DFT results

At the LDA level, Ge2Al2Se5 (P-3m1, No. 164) shows a shear modulus (Hill average) of 21.39 GPa, a Young's modulus (Hill average) of 55.28 GPa, an elastic constant C11 of 107.3 GPa, an elastic constant C12 of 43.43 GPa, an elastic constant C13 of 20.91 GPa and an elastic constant C33 of 51.10 GPa.
When Au (Fm-3m) is measured, the shear modulus is 28.5 GPa (fcc), the Young's modulus is 78 GPa (fcc), the C11 is 186 GPa (single crystal, 298 K, adiabatic) and the C12 is 162.98 GPa (single crystal, 296.5 K). According to PBE, gold (Au) (Fm-3m, No. 225) has a density of states within about 0.2 eV of the Fermi level of 0.280 states/eV per atom, a mean Fermi velocity of 13.52 10⁵ m/s, a shear modulus (Hill average) of 21.05 GPa, a Young's modulus (Hill average) of 60.27 GPa, an elastic constant C11 of 163.6 GPa and an elastic constant C12 of 139.4 GPa.
At the PET-OMat-S (machine-learned potential) level, AgFe3 (Pm-3m, No. 221) shows a formation energy of 0.32 eV per atom.
At the HSE06 level, In2AlAsSb2 (P3m1) (+2% biaxial strain in the (0001) plane) (remark: doubtful: the gap is so narrow that the bands may be crossed or inverted) shows a calculated band gap of 0.14 eV.
At the PET-OMat-S (machine-learned potential) level, Al2Cu3Ni3 (Pmm2, No. 25) (remark: without LO-TO splitting) shows a highest zone-center phonon frequency of 334 cm⁻¹.
At the HSE06@PBE level, Ge2SbAsTe5 (P3m1, No. 156) (remark: doubtful: the step to a band edge, which was taken from another method's bands, may not hold here) shows a calculated band gap of 0.34 eV.
When Ge2Bi2Te5 (P-3m1) is measured, the formation enthalpy is -210 kJ/mol (powder, 298 K, EMF of concentration cells). At the SevenNet-l3i5 (machine-learned potential) level, Ge2Bi2Te5 (Cm) shows a formation energy of -0.13 eV per atom.
At the PBE level, Nb3TaN4 (Pmm2, No. 25) (-1.5% axial strain in the [010] direction) shows an energy relative to the unstrained cell of 5.223 meV/atom and a uniaxial stress, positive in tension of -10.09 GPa.
When CuO (tenorite, C2/c) is measured, the density is 6.5 g/cm³. According to PBEsol, CuO (F-43m) has a density of 5.980 g/cm³, a mean distance to the nearest neighbour of 1.929 Å, a lattice constant a of 4.454 Å and a mean distance from the Cu site to its 4 nearest neighbours of 1.929 Å.
At the GFN1-xTB (tight binding) level, W4S7Se (P3m1, No. 156) (+1% biaxial (0001) strain at constant perpendicular cell length) shows a mean electron effective mass of 0.57 electron masses.
According to r²SCAN, Cu2AgGe (Pm, No. 6) (keeping the AgCu2Sn lattice) has a density of states within about 0.2 eV of the Fermi level of 0.284 states/eV per atom.
At the Tersoff (force field) level, SiGe7 (Amm2, No. 38) shows a volume of 22.3 Å³ per atom.
According to PET-OMat-S (machine-learned potential), Ti3Ru2Al3 (Pmm2) (-1.6% uniaxial strain along [100]) has a volume of 15.0 Å³ per atom.
According to LDA, cubic rubidium lead iodide (Pm-3m, No. 221) has a formation energy of -1.21 eV per atom.
According to PBEsol, AsTe (Fm-3m, No. 225) (+2.4% [111] uniaxial strain, lateral dimensions fixed) (remark: doubtful) has a density of states within about 0.2 eV of the Fermi level of 0.557 states/eV per atom and a mean Fermi velocity of 14.53 10⁵ m/s.
According to PBEsol, Zn2CdS2Se (P3m1, No. 156) has a density of 4.844 g/cm³, a mean distance to the nearest neighbour of 2.363 Å, a lattice constant a of 3.957 Å, a lattice constant c of 9.766 Å and a mean distance from the Cd site to its 4 nearest neighbours of 2.520 Å.